Simulation summary

hybrid DFT (HSE06) predicts that vanadium-site manganese in scheelite-type scandium vanadate [I4₁/a] (on 1 of 4 sublattice sites) has a calculated widest gap near the Fermi level of 3.180 eV, a calculated gap between filled and empty levels of 3.180 eV, a net spin moment of the cell of 2 μB and a largest spin moment on one atom of 1.691 μB. In experiments on undoped ScVO4 (I41/amd), the optical gap is 3.49 eV (77 K, lowest band of the luminescence excitation spectrum). DFT (r2SCAN) gives ordered Cd₀.₂₅Zn₀.₇₅S [R3m] a calculated widest gap near the Fermi level of 2.084 eV and a calculated gap between filled and empty levels of 2.084 eV. As measured, Cd0.25Zn0.75S (alloy, P63mc) has a band gap of 3.2 eV (film, optical absorption). hybrid DFT (HSE06) gives oxygen-site fluorine (2-fold site) in BaClO₃V [Pnma] (on 1 of 24 sublattice sites) a calculated widest gap near the Fermi level of 2.738 eV, a calculated gap between filled and empty levels of 2.738 eV, a net spin moment of the cell of 1 μB and a largest spin moment on one atom of 0.808 μB. hybrid DFT (HSE06) gives a neutral vacant zirconium site in a sheet of ZrF₄ (zirconium tetrafluoride) (cell size N_atoms = 40) a calculated widest gap near the Fermi level of 4.005 eV, a calculated gap between filled and empty levels of 0.514 eV, a net spin moment of the cell of 4 μB and a largest spin moment on one atom of 0.508 μB. hybrid DFT (HSE06) gives FH₂K₃ [Immm] a calculated widest gap near the Fermi level of 4.861 eV and a calculated gap between filled and empty levels of 4.861 eV. r2SCAN+rVV10 predicts that a neutral vacant strontium site in CrO₆Sr₂Ta [I4/m] (cell size N_atoms = 30) (remark: not the ground state; doubtful: the run may have ended in a false, metastable or unconverged electronic or spin state) has a calculated widest gap near the Fermi level of 1.548 eV and a calculated gap between filled and empty levels of 0.000 eV. r2SCAN+D3(BJ) predicts that sulfur-site bismuth (site 3 of 4) in Hf₃PtS₈ [C2/m] (on 1 of 24 sublattice sites) has a calculated widest gap near the Fermi level of 0.384 eV and a calculated gap between filled and empty levels of 0.384 eV. HISS gives BaO₂Rb₂ [C2/m] a calculated widest gap near the Fermi level of 1.182 eV and a calculated gap between filled and empty levels of 1.182 eV.